* Ba2 Ir1 Se6 Ta1 (No. 164): r2SCAN average volume per atom 26.6 Å³ per atom
* Mo1 S6 Ta2 (No. 8): r²SCAN+rVV10 average volume per atom 18.9 Å³ per atom
* Br1 Cl2 Sc2 (No. 12): HSEsol average volume per atom 25.4 Å³ per atom
* In(OH)2F·H2O (No. 4): r²SCAN+rVV10 average volume per atom 8.4 Å³ per atom
* Dy2 O2 Te1 (No. 139): r²SCAN+rVV10 average volume per atom 18.7 Å³ per atom [expt.: volume = 19.09 Å³/atom (diffraction)]
* Eu2 Ge1 S4 (No. 40): PBE average volume per atom 25.0 Å³ per atom [expt.: Eu2 Ge1 S4 (P21/m): volume = 24.56 Å³/atom (diffraction)]
* Tl2Hg3S4 (C2): r²SCAN+rVV10 average volume per atom 26.0 Å³ per atom [expt.: Tl2Hg3S4 (C2/c): volume = 25.07 Å³/atom (293 K, diffraction)]
* Al2 Mg5 Po3 Se5 (No. 8): r²SCAN+rVV10 average volume per atom 29.9 Å³ per atom
* Pb2 Sm1 Sn1 (No. 123): r2SCAN average volume per atom 28.3 Å³ per atom
* C3 U2 W1 (No. 164): r2SCAN average volume per atom 13.1 Å³ per atom
* gamma-MgH2 (Pbcn): HSE06 average volume per atom 9.9 Å³ per atom [expt.: MgH2 (P42/mnm): volume = 10.27 Å³/atom (diffraction)]
* As2 Ce1 Ni2 (No. 129): r2SCAN average volume per atom 16.6 Å³ per atom
* Ba(OH)F·H2O (Pm), no spin: r²SCAN+rVV10 average volume per atom 10.0 Å³ per atom
* Bi4 Nd3 Pd3 (No. 115): r2SCAN average volume per atom 26.5 Å³ per atom
* MnSbO4 (P-1): PBE average volume per atom 11.3 Å³ per atom
* Co2 Li1 Mg5 O8 (No. 71): r²SCAN+U average volume per atom 9.2 Å³ per atom
* KVF6 (P-31c): r2SCAN average volume per atom 16.1 Å³ per atom
* Fe5Co3 (P4/mbm): r2SCAN average volume per atom 11.4 Å³ per atom
* Mn1 O6 Sr2 Tc1 (No. 225): r2SCAN average volume per atom 11.6 Å³ per atom
* Ba1 O6 Pa2 (No. 225): r2SCAN average volume per atom 18.3 Å³ per atom
* Ag1 La1 O4 Pd1 (No. 15): PBE average volume per atom 13.7 Å³ per atom
* Br3 Cd1 Tl1 (No. 62): PBE average volume per atom 32.4 Å³ per atom [expt.: volume = 29.86 Å³/atom (diffraction)]
* Sr(OCN)2 (Fdd2): PBE average volume per atom 15.3 Å³ per atom
* MnAl2O4 spinel: r2SCAN average volume per atom 9.8 Å³ per atom